Computed values

Sn3SiO5 in Cc; DFT (r2SCAN); calculated density 5.24 g cm⁻³; formation energy with respect to competing phases 87 meV/atom; E_coh 5.04 eV/atom
RbYO2 in R-3m; an estimate of Ce³⁺'s light (r²SCAN+U ΔSCF and a learned potential's force constants, scaled to measurement); estimated E_em (Ce³⁺, 5d→4f) 1.85 eV
Nb3C in Pmmn, (130) slab; DFT (r2SCAN); surface energy σ 2.60 J m⁻²
Ag2TeBr6 in P2_1/c; r²SCAN+rVV10; shear modulus μ 7 GPa; Young modulus 18 GPa
Hf48C12O12S in P1, no spin; DFT (r2SCAN); ΔH_f -1.31 eV/atom
AgTaF6 in Fm-3m; DD-RSH-CAM; bandgap calculated with the DD-RSH-CAM functional 9.78 eV
Zr3Nb2Ge3 in P6_3/mcm; r²SCAN+rVV10; net spin moment 0.00 μB per atom
Mn2CoB2 in Cmmm; DFT (r2SCAN); calculated density 6.89 g cm⁻³; formation energy with respect to competing phases 39 meV/atom; E_coh 5.09 eV/atom; Fermi-level density of states 0.34 per eV per atom
tetragonal BaO2 in I4/mmm; hybrid DFT (HSE06); net spin moment 0.00 μB per atom
SrLaZnRuO6 in Pc; DFT (r2SCAN); bulk modulus B 156 GPa
silver aluminum telluride in I-42d, (110) slab; the study of adsorption in HSE06+D4 (starting from r²SCAN+rVV10's structures); O adsorption energy (HSE06+D4) 0.71 eV; S adsorption energy (HSE06+D4) -0.07 eV; HSE06-D4 adsorption energy of O relative to that of S 0.786 eV
Ca2HfO4 in Pbca; r²SCAN+rVV10; net spin moment 0.00 μB per atom
V5Si3 in I4/mcm, (111) surface; DFT (r2SCAN); work function Φ 4.40 eV
ordered Hf0.8Ti0.2N in R-3m, B(i) defect; DFT (r2SCAN); B-induced change in net cell magnetic moment (one atom added) 0.00 Bohr magnetons
Fe6CoGe in R-3m; DFT (r2SCAN) (remark: 36% if the elements aren't told apart); fraction of the Wulff shape covered by the predominant {hkl} family 24 %
K2NaAlP2 in Ibam, (010) slab; the study of adsorption in HSE06+D4 (starting from r²SCAN's structures); adsorption energy E_ads of CO calculated using HSE06 with the D4 dispersion correction -0.28 eV
LuPt2Cu3 in R3m; r²SCAN+rVV10; bulk modulus B 162 GPa
SnAs3 in R-3m; DFT (r2SCAN); shear modulus μ 25 GPa; Young modulus 62 GPa
osmium disilicide in Cmce; hybrid DFT (HSE06); calculated electronic band gap 1.43 eV [experiment: band gap 1.4 eV (β-FeSi2 type, orthorhombic, 300 K, indirect)]
Ta5Si3F in P6_3/mcm; DFT (r2SCAN); net spin moment 0.00 μB per atom
Ca3Mo2O7 in Cc; r²SCAN+U; site magnetic moment (max.) 1.05 Bohr magnetons; μ_0M_s 0.00 T; E(lowest non-FM order) − E(FM) -39 meV per magnetic atom
K2Na5 in R-3m; DFT (r2SCAN); mean atomic volume 48.3 Å³/atom
CuSeCN in R3m; DFT (r2SCAN); calculated density 3.58 g cm⁻³; formation energy with respect to competing phases 363 meV/atom; E_coh 4.45 eV/atom
NaPb31Se32 in Pm-3m; r²SCAN+rVV10; net spin moment 0.00 μB per atom
Sc16InGe7Se32 in P-43m, (100) slab; DFT (r2SCAN); surface energy σ 0.37 J m⁻²
ordered GeSe0.5S0.5 in Pmc2_1, (013) slab; r²SCAN+rVV10; surface energy σ 0.37 J m⁻²
LiBeP in P4/nmm; DFT (r2SCAN); ΔH_f -0.66 eV/atom
AcCdIn2 in Pnma; DFT (r2SCAN); average energy of a set of vacancies 1.26 eV
CaCoGe2O6 in C2/c; hybrid DFT (HSE06); site magnetic moment (max.) 2.64 Bohr magnetons; μ_0M_s 0.00 T; E(lowest non-FM order) − E(FM) -3 meV per magnetic atom [experiment: ordered moment 3.28 μB (for Co, 1.4 K, neutron powder diffraction)]
Ca2DyRuO6 in C2/m; r²SCAN+rVV10; ΔH_f -2.77 eV/atom
ZnGa2TiN4 in I-42m; r²SCAN+rVV10; bulk modulus B 189 GPa
Ti3MnCo4 in R-3m, (11-20) slab; DFT (r2SCAN); ΔE_ads(OH) at the r²SCAN level -2.17 eV; E_ads(Cl) from r2SCAN -2.50 eV; r2SCAN adsorption energy of Cl relative to that of OH -0.33 eV